Cu2GePAs (P4mm)
functional: DFT-PBE
lattice constant a: 3.631 Å
lattice constant c: 6.848 Å
density: 5.620 g/cm³
mean distance to the nearest neighbour: 2.500 Å

Mo4Se3S5 (Cm), -2.4% biaxial strain in the (100) plane
functional: PBE+D3(BJ)
volume: 18 Å³ per atom

2H delafossite copper aluminum dioxide
functional: optB88-vdW
remark: without LO-TO splitting
highest zone-center phonon frequency: 825 cm⁻¹
expt.: CuAlO2 (delafossite, R-3m): highest zone-centre phonon 767 cm⁻¹ (powder, Raman spectroscopy)

PbPS₃, 2D form
functional: SCAN
computed smallest direct gap: 2.418 eV

tetragonal TiAu₂ (I4/mmm, No. 139), biaxially strained by +1.6% in the (001) plane, cell otherwise fixed
functional: DFT-PBEsol
lowest optical phonon at the zone centre (negative if imaginary): 110.8 cm⁻¹

CsCdN3O6 (R3)
functional: PBE0@PBE
computed band gap: 4.9 eV

B2 ScAl, ε_biax = -1.5% in the (001) plane
functional: DFT (LDA)
density of states within about 0.2 eV of the Fermi level: 0.394 states/eV per atom
mean Fermi velocity: 4.321 10⁵ m/s
energy relative to the unstrained cell: 1.704 meV/atom
mean in-plane stress, positive in tension: -0.927 GPa

trigonal W₂NbCrN₄ (P3m1, No. 156)
functional: r2SCAN+rVV10
density of states within about 0.4 eV of the Fermi level: 0.471 states/eV per atom

rutile germanium(IV) oxide, -0.8% [100] uniaxial strain
functional: DFT (LDA)
computed smallest direct gap: 2.013 eV
expt.: unstrained GeO2 (rutile, P42/mnm): band gap 4.6 eV (single crystal, spectroscopic ellipsometry)

tetragonal BaPbHf₂O₆ (P4/mmm, No. 123), ε_biax = -1% in the (001) plane
functional: SevenNet-l3i5 (machine-learned potential)
energy relative to the unstrained cell: 3.290 meV/atom
mean in-plane stress, positive in tension: -3.692 GPa

cubic PbCaZrNbO₆ (F4̄3m, No. 216)
functional: DFT-PBE
density of states within about 0.2 eV of the Fermi level: 0.335 states/eV per atom

rhombohedral SnPbGe₂ (R3m, No. 160)
functional: MACE-MPA-0 (machine-learned potential)
volume: 30 Å³ per atom

hexagonal TaVC₂ (P6̄m2, No. 187), P = 3 GPa
functional: DFT-PBE
volume: 10 Å³ per atom

orthorhombic barium metatitanate (BaTiO₃) (Amm2, No. 38)
functional: DFT (LDA)
computed band gap: 2.3 eV
expt.: BaTiO3 (P4mm): band gap 3.2 eV (undoped)

Nb5MoC3N3 (P3m1)
functional: DFT (r2SCAN)
formation energy: -0.8 eV per atom

tetragonal TiMnN (I4̄m2, No. 119)
functional: DFT (r2SCAN)
density of states within about 0.2 eV of the Fermi level: 0.478 states/eV per atom
spin polarisation near the Fermi level: -8.87 %
largest spin moment on one atom: 3.423 μB

orthorhombic CSi₃ (Pmma, No. 51)
functional: SCAN
computed band gap: 0.0 eV

monoclinic HfZrSi₂O₈ (P2, No. 3), constrained to the HfTiSi₂O₈ lattice
functional: DFT (r2SCAN)
mean distance to the nearest neighbour: 1.778 Å
mean distance from the Zr site to its 6 nearest neighbours: 2.040 Å

WTi2VS8 (Cmm2)
functional: DFT (r2SCAN)
density of states within about 0.4 eV of the Fermi level: 0.602 states/eV per atom

WO3 (P4/nmm)
functional: DFT-PBE
shear modulus (Hill average): 90.86 GPa
Young's modulus (Hill average): 228.2 GPa
elastic constant C11: 332.9 GPa
elastic constant C12: 190.3 GPa
elastic constant C13: 83.61 GPa

hexagonal palladium monosulfide (PdS) (P6₃mc, No. 186)
functional: DFT-PBEsol
density of states within about 0.2 eV of the Fermi level: 0.904 states/eV per atom
mean Fermi velocity: 4.204 10⁵ m/s

CaC2-type barium dioxide, +3% [110] uniaxial strain
functional: DFT-PBEsol
computed band gap: 2.0 eV

tetragonal BaZnAsF (P4/nmm, No. 129)
functional: SevenNet-0 (machine-learned potential)
volume: 22 Å³ per atom

orthorhombic Mo₃ReS₈ (Imm2, No. 44), +1.5% [100] uniaxial strain, lateral dimensions fixed
functional: rev-vdW-DF2
density of states within about 0.4 eV of the Fermi level: 0.262 states/eV per atom
energy relative to the unstrained cell: 2.222 meV/atom
uniaxial stress, positive in tension: 2.341 GPa